LuCuO2 [P6_3/mmc] by DFT (r2SCAN) → electronic permittivity by r2SCAN 4.80
AlGeSe [R-3m] by DD-r²SCANH with spin-orbit coupling → calculated band gap 1.47 eV
Ag2GeO3 [P2_12_12_1] by DFT (r2SCAN) → bulk modulus 89 GPa
AlVO4 [P3121] by evGW0 from r²SCAN → least direct gap by evGW0 7.23 eV
CaY2ScAl3HfO12 [Ibca] by an estimate of Ce³⁺'s light (PBEsol ΔSCF and a learned potential's force constants, scaled to measurement) → estimated energy of Ce³⁺'s 5d-4f emission 2.70 eV
Li2SrLaMgScN4 [P2_1] by hybrid DFT (HSE06) → calculated least direct gap 2.85 eV, calculated band gap with spin-orbit coupling 2.65 eV
La18InSn4VO36 [P3] by DFT (r2SCAN) → net magnetic moment 0.00 μB per atom
LiLa2CuO2Se2 (102) [P4/nmm] by DFT (r2SCAN) → surface energy 0.79 J/m²
Y2Ge5 [Pmmn] by DFT (r2SCAN) → bulk modulus 80 GPa
Fe2Pt [Cmmm] by DFT (r2SCAN) → bulk modulus 197 GPa
Sr2CeO4 [Pbam] by DFT (r2SCAN) → volume 16.3 Å³ per atom
AgAu2TaTe4 [Pma2] by r²SCAN+rVV10 → calculated least direct gap 1.31 eV